DFT results

According to DFT-r2SCAN, cubic magnesium stannide has an optical dielectric constant of 15.2, a lattice contribution to the static dielectric constant of 6.94, an index of refraction (n) of 3.90, a refractive index anisotropy (Δn) of 0.000, a sub-bandgap reflectance of 0.350 and an electronic part of the polarisability (αel) of 15.2 Å³ per formula unit. When it is measured, the electronic permittivity is 16.4 (near-infrared refractive index) and the refractive index is 4.2 (at 550 nm, approximate value).
At the DFT-HSE06 level, half-Heusler BiRhTi shows an optical dielectric constant of 18.1, an index of refraction (n) of 4.26, a refractive index anisotropy (Δn) of 0.000, a sub-bandgap reflectance of 0.384 and an electronic part of the polarisability (αel) of 12.3 Å³ per formula unit.